Simulation summary

At the DFT-PBEsol level, trigonal GeSi7 in P3m1 shows a V/N of 20.3 Å^3/atom.

At the PET-OMAD-S (machine-learned potential) level, tetragonal I6PbSnTl2 in P4/m shows a V/N of 42.8 Å^3/atom.

According to MACE-MPA-0 (machine-learned potential), tetragonal Fe5MnNi6 in P4/mmm has a V/N of 11.4 Å^3/atom.

At the DFT-PBEsol level, CdZnS2 in P3m1 shows a V/N of 21.9 Å^3/atom.

At the PBE+U level, cubic CrO3Tl3 in I-43m shows a V/N of 27.1 Å^3/atom.

According to PBE+U, tetragonal CrCu2F6 in P42/mnm has a V/N of 12.3 Å^3/atom.

At the WC level, monoclinic HfN3Nb2 in P2/m shows a V/N of 10.9 Å^3/atom.

According to DFT-PBEsol, orthorhombic NiPdSi2 in Pmn21 (uniaxial [010] strain of +1.2%) has a V/N of 13.3 Å^3/atom.

According to DFT-PBE, trigonal AlInSb2 in P3m1 has a V/N of 33.2 Å^3/atom.

At the PET-OMat-S (machine-learned potential) level, trigonal Hf2O6Ti in P-3m1 shows a V/N of 10.4 Å^3/atom.

As measured, AlCu (C2/m) has a volume of 14.03 Å³/atom (diffraction). At the MACE-MPA-0 (machine-learned potential) level, rhombohedral AlCu in R-3m shows a V/N of 13.7 Å^3/atom.

At the PET-OMat-S (machine-learned potential) level, Al2NP in P3m1 (+1% biaxial strain in the (0001) plane) shows a V/N of 15.5 Å^3/atom.

In the lab, Ho2O2Se (P-3m1) shows a volume of 16.98 Å³/atom (diffraction). According to DFT-PBEsol, trigonal Ho2O2Se in P-3m1 has a V/N of 16.8 Å^3/atom.

According to PET-OMat-S (machine-learned potential), Ru3Co2Ni in P-3m1 has a V/N of 12.4 Å^3/atom.

According to DFT-PBE, tetragonal MoO6W in P4/mmm (P = 5 GPa) has a V/N of 13.8 Å^3/atom.

At the PET-OMat-S (machine-learned potential) level, InGaAlN3 in P3m1 shows a V/N of 10.4 Å^3/atom.